Simulation summary

[MACE-MPA-0 (machine-learned potential)] tetragonal strontium cobalt arsenide (SrCo2As2) in #139, +6.75% shear strain between [001] and [110]: E_strained − E_unstrained = 7.821 meV atom⁻¹, shear stress = 2.063 GPa
[PBE] CaRh2O4 in Fd-3m, +1.5% shear strain between [001] and [110] (remark: doubtful): direction-averaged hole mass m_h (harmonic mean) = 2.304 m0
[PBE] rhombohedral TlBe2BO3F2 in #155: cell volume per atom = 13.2 Å^3/atom; vs experimental value: volume = 12.60 Å³/atom (293 K, diffraction)
[PBEsol] rhombohedral indium gallium aluminum oxide (In3GaAl4O12) in #146, at 10 GPa: cell volume per atom = 9.5 Å^3/atom
[PET-OMat-S (machine-learned potential)] SiC in P3m1, +2% uniaxial strain along [0001]: E_strained − E_unstrained = 6.512 meV atom⁻¹, uniaxial normal stress (compression negative) = 9.866 GPa
[LDA] monoclinic titanium chromium sulfide (Ti3Cr3S) in #8: cell volume per atom = 13.2 Å^3/atom
[B3LYP] rhombohedral InGaSeTe in #160 (remark: doubtful: the step to a band edge, which was taken from another method's bands, may not hold here): calculated E_g = 0.72 eV
[PBE+D3] CdSnN2 in P-4m2 (remark: doubtful): stiffness matrix element C44 = 66.92 GPa, polycrystalline Poisson's ratio ν (Hill average) = 0.316, longitudinal sound speed in the polycrystalline material = 5.101 km s⁻¹, polycrystalline transverse sound velocity = 2.647 km s⁻¹, Debye characteristic temperature from elastic data = 349.1 K
[r2SCAN] trigonal indium gallium aluminum phosphide (InGaAlP3) in #156: E_f = -0.52 eV per atom
[MACE-MPA-0 (machine-learned potential)] ZrTiN2 in R-3m: cell volume per atom = 10.9 Å^3/atom
[PBEsol] ScNbMo2Fe2 in Imm2: longest center-to-vertex distance in the Nb coordination polyhedron = 3.128 Å
[MACE-MPA-0 (machine-learned potential)] rhombohedral cadmium zinc telluride (CdZnTe2) in #160, -1.5% biaxial strain in the (0001) plane: lowest zone-center optical phonon frequency (negative if imaginary) = 31.66 cm-1